DFT results

With PBE, we obtain for CHfMo2N3Ti (P3m1) ((1,1) superlattice) a volume of 11 A^3/atom.
With PBE, we obtain for Cd2MgO4Zn (Pm) ((2,2) superlattice) a volume of 15 A^3/atom.
With PET-MAD-S 1.6+D3(BJ) (machine-learned potential), we obtain for ordered Cs0.5Rb0.5Br (P4/mmm) ((3,3) superlattice) a volume of 37 A^3/atom.
Calculations on B2CoNi (Amm2) with LDA yield a volume of 8 A^3/atom.
Calculations on MoS2Se2W (P3m1) ((4,4) superlattice) with rVV10 yield a volume of 20 A^3/atom.
Calculations on AsBInN (R3m) with PBEsol yield a volume of 15 A^3/atom.
Calculations on Cd4S3Se3Zn2 (Pc) ((2,2) superlattice) with PBEsol yield a volume of 24 A^3/atom.
With PBEsol, we obtain for AlIr2MgY2 (Pmma) ((1,1) superlattice) a volume of 19 A^3/atom.
With PBEsol, we obtain for HfN4TiZr2 (Pmm2) ((2,2) superlattice) a volume of 11 A^3/atom.
Calculations on BiNaTe2 (I41/amd) with PET-OMat-S (machine-learned potential) yield a volume of 33 A^3/atom.
Calculations on 2H-gallium antimonide with MACE-MPA-0 (machine-learned potential) yield a volume of 30 A^3/atom.
With r2SCAN+rVV10, we obtain for BrClPd (R3m) ((1,1) superlattice) a volume of 22 A^3/atom.
With PET-OMAD-S (machine-learned potential), we obtain for ordered Mg0.5Cd0.5Se (I-42d) a volume of 27 A^3/atom.
Calculations on AsNbPTa (Imm2) ((3,3) superlattice) with SevenNet-0 (machine-learned potential) yield a volume of 17 A^3/atom.
Calculations on Au3Sc (P63/mmc) with MACE-MPA-0 (machine-learned potential) yield a volume of 18 A^3/atom.
Calculations on CoNi2PdPt (Pm) ((1,1) superlattice) with EAM (force field) yield a volume of 13 A^3/atom.
Calculations on ordered Sc0.5In0.5N (I41/amd) with SevenNet-0+D3(BJ) (machine-learned potential) yield a volume of 12 A^3/atom.
With PBE, we obtain for AlGaN2 (P3m1) (4 + 4 superlattice) a volume of 11 A^3/atom.
With PBEsol, we obtain for CInMn3 (Pm-3m) a volume of 12 A^3/atom.
Calculations on C2TaTiVW (Pm) ((1,1) superlattice) with optB88-vdW yield a volume of 13 A^3/atom.
Calculations on HfN2Ta (P-6m2) with PET-MAD-S 1.6 (machine-learned potential) yield a volume of 11 A^3/atom.
With rev-vdW-DF2, we obtain for GeSSnTe (Pmc21) a volume of 27 A^3/atom.
With PBE, we obtain for GaGeNi6 (P4/mmm) ((1,1) superlattice) a volume of 11 A^3/atom.
With PBEsol, we obtain for TaN (I41md) a volume of 11 A^3/atom. In experiments on TaN (P6/mmm), the volume is 11.28 Å³/atom (diffraction).
With LDA, we obtain for VCr (P4/nmm) (2 + 2 superlattice) a volume of 12 A^3/atom.
With PBE, we obtain for CuAu-type In0.5Ga0.5P a volume of 24 A^3/atom.
Calculations on Cd2Pb2SSe2Te (Pm) ((1,1) superlattice) with r2SCAN yield a volume of 27 A^3/atom.
Calculations on calcite-type scandium borate with PBEsol yield a volume of 10 A^3/atom. When ScBO3 (R-3c) is measured, the volume is 9.93 Å³/atom (diffraction).
Calculations on ordered InP0.5As0.5 (P-4m2) with r2SCAN+rVV10 yield a volume of 27 A^3/atom.
With GFN1-xTB (tight binding), we obtain for Ga2AsP (P-4m2) (3 + 3 superlattice) a volume of 23 A^3/atom.
With LDA, we obtain for S2SeSnTeZr (P3m1) ((1,1) superlattice) a volume of 24 A^3/atom.
Calculations on Cd4TeSSe2 (P3m1) (2 + 2 superlattice) with PBEsol yield a volume of 29 A^3/atom.